First-principles data

AuNiS2 [R-3m]
functional: PBEsol
density: 7.938 g/cm³
mean distance to the nearest neighbour: 2.265 Å
lattice constant a: 3.336 Å
lattice constant c: 20.82 Å
mean distance from the Ni site to its 6 nearest neighbours: 2.254 Å

clinocervantite (SbO2)
functional: r2SCAN
density: 6.609 g/cm³
mean distance to the nearest neighbour: 1.996 Å
lattice constant a: 12.13 Å
lattice constant b: 4.864 Å
lattice constant c: 5.406 Å
β of the conventional cell: 104.2 °
experimental value: a = 12.057, b = 4.835, c = 5.384 Å (single crystal, single-crystal X-ray diffraction, on the paper's own axes); SbO2 (phase not stated): density = 6.64 g/cm³ (artificial, from specific gravity)

ZnTe [F-43m], -0.5% biaxial strain in the (001) plane
functional: r2SCAN
density: 5.635 g/cm³
mean distance to the nearest neighbour: 2.643 Å
shortest distance from Zn to its first shell of neighbours: 2.643 Å
longest distance from Zn to its first shell of neighbours: 2.643 Å
strain normal to the (001) plane: 0.540 %
experimental value: unstrained ZnTe (cubic, F-43m): density = 5.636 g/cm³ (single crystal, 298 K)

ordered MgAl0.5In1.5O4 [R-3m]
functional: r2SCAN
density: 5.433 g/cm³
mean distance to the nearest neighbour: 2.007 Å
lattice constant a: 6.216 Å
lattice constant c: 15.02 Å
mean distance from the In site to its 6 nearest neighbours: 2.163 Å

AgZnSO4F [C2/c]
functional: HSE06
density: 4.805 g/cm³
mean distance to the nearest neighbour: 1.700 Å
lattice constant a: 6.835 Å
lattice constant b: 8.840 Å
lattice constant c: 7.254 Å
β of the conventional cell: 114.6 °

Cd3ZnO4 [P-43m], -1% biaxial strain in the (110) plane
functional: HSE06
density: 6.470 g/cm³
mean distance to the nearest neighbour: 2.064 Å
shortest distance from O to its first shell of neighbours: 1.990 Å
longest distance from O to its first shell of neighbours: 2.189 Å
strain normal to the (110) plane: 1.152 %

BaMg2Pt [R3m]
functional: r2SCAN
density: 5.569 g/cm³
mean distance to the nearest neighbour: 2.882 Å
lattice constant a: 4.713 Å
lattice constant c: 17.72 Å
mean distance from the Pt site to its 7 nearest neighbours: 2.843 Å

α-cristobalite-like CO2 [P41212]
functional: PBEsol
density: 3.219 g/cm³
mean distance to the nearest neighbour: 1.374 Å
lattice constant a: 4.029 Å
lattice constant c: 5.596 Å
mean distance from C to its 4 nearest neighbours: 1.396 Å
experimental value: CO2 (solid, Pa-3): density = 1.568 g/cm³ (solid)